Computed values

Np<sub>2</sub>Rh<sub>2</sub>Sn (space group No. 127)
functional: DFT (PBEsol)
volume: 20 Å³/atom

Y<sub>2</sub>BiO<sub>2</sub> (space group No. 139), at 5 GPa
functional: DFT-LDA
volume: 18 Å³/atom

Re<sub>5</sub>In (space group No. 65)
functional: MS-B86bl
volume: 15 Å³/atom

CrPt<sub>3</sub> (space group No. 139), spins alternating (001) planes
functional: DFT (PBEsol)
volume: 14 Å³/atom
measured: CrPt3 (Pm-3m): volume = 14.52 Å³/atom (diffraction)

Mn<sub>7</sub>Ge (space group No. 225)
functional: PET-OMat-S (machine-learned potential)
volume: 12 Å³/atom

LaPdAl (space group No. 62)
functional: HSE06 hybrid DFT
volume: 22 Å³/atom

HfPt<sub>2</sub>S<sub>3</sub>Se<sub>3</sub> (space group No. 156)
functional: SCAN+rVV10
volume: 21 Å³/atom

HfSnPtSe<sub>6</sub> (space group No. 146)
functional: HSE06+D3
volume: 25 Å³/atom

InGaSbAs (space group Cm), at 1.5 GPa
functional: r2SCAN meta-GGA
volume: 28 Å³/atom

C<sub>4</sub>H<sub>6</sub>Se<sub>2</sub> (space group No. 14)
functional: r2SCAN+D3(BJ)-ATM
volume: 13 Å³/atom

Pb<sub>2</sub>O<sub>3</sub> (space group No. 148)
functional: vdW-DF-C09
remark: doubtful: it relaxed to a cell whose proportions differ from the given one's by over 8%
volume: 17 Å³/atom
measured: Pb2O3 (P21/c): volume = 15.28 Å³/atom (diffraction)

RbCuWO<sub>4</sub> (space group No. 82), -3% biaxial strain in the (001) plane
functional: CHGNet 0.3.0 (machine-learned potential)
volume: 20 Å³/atom

Ba<sub>2</sub>SrAl<sub>2</sub>As<sub>4</sub> (space group No. 12)
functional: DFT (PBEsol)
volume: 27 Å³/atom

antifluorite Mg<sub>2</sub>C, -1% uniaxial strain along [111]
functional: HSE06 hybrid DFT
volume: 13 Å³/atom

Hf<sub>4</sub>CO (space group No. 65)
functional: r2SCAN meta-GGA
volume: 16 Å³/atom

Mo2Ru3 (space group P3m1)
functional: MACE-MPA-0 (machine-learned potential)
volume: 15 Å³/atom

Nb<sub>2</sub>AlC MAX phase, +3.6% uniaxial strain along [11-20]
functional: PET-MAD-S 1.6 (machine-learned potential)
volume: 15 Å³/atom

MgZnGa<sub>4</sub>O<sub>8</sub> (space group No. 38)
functional: MACE-MPA-0+D3(BJ) (machine-learned potential)
volume: 10 Å³/atom

Zn<sub>4</sub>SeTe<sub>2</sub>S (space group No. 8), +0.8% uniaxial strain along [001]
functional: DFT (PBEsol)
volume: 24 Å³/atom

Te<sub>2</sub>Se (space group No. 186), +1.5% uniaxial strain along [0001]
functional: rev-vdW-DF2
volume: 30 Å³/atom

PbCdSe2 (space group P63mc)
functional: PET-OMAD-S (machine-learned potential)
volume: 30 Å³/atom

CrN (space group No. 139), +1% biaxial strain in the (110) plane
functional: DFT (PBEsol)
volume: 9 Å³/atom
measured: unstrained CrN (Fm-3m): volume = 8.92 Å³/atom (diffraction)

ScInPo<sub>2</sub> (space group No. 164)
functional: SG4
volume: 31 Å³/atom

NbMnGaC (space group No. 187)
functional: PET-OMat-S (machine-learned potential)
volume: 13 Å³/atom

MnNi<sub>2</sub>As (space group No. 123), -1.6% biaxial strain in the (001) plane
functional: r2SCAN meta-GGA
volume: 12 Å³/atom

C<sub>5</sub>H<sub>5</sub>NO<sub>3</sub>S (space group No. 14), at 3 GPa
functional: r2SCAN+D3(BJ)
volume: 9 Å³/atom
measured: C5H5NO3S (P21/c) at ambient pressure: volume = 10.26 Å³/atom (298 K, diffraction)

TlCu<sub>2</sub>InCl<sub>6</sub> (space group No. 148)
functional: DFT (PBEsol)
volume: 27 Å³/atom

InB3P3As (space group Cm), at 4 GPa
functional: SevenNet-0 (machine-learned potential)
volume: 14 Å³/atom

BaSn<sub>2</sub> (space group No. 62)
functional: DFT (PBEsol)
volume: 34 Å³/atom
measured: BaSn2 (P-3m1): volume = 34.65 Å³/atom (293 K, diffraction)

Ba<sub>4</sub>Hf<sub>3</sub>O<sub>10</sub> (space group No. 139), -2% uniaxial strain along [001]
functional: PET-OMAD-S (machine-learned potential)
volume: 15 Å³/atom

LiGe<sub>2</sub>P<sub>3</sub> (space group No. 9)
functional: r2SCAN meta-GGA
volume: 20 Å³/atom

B2 PdAl
functional: rMS-RPBEl
volume: 14 Å³/atom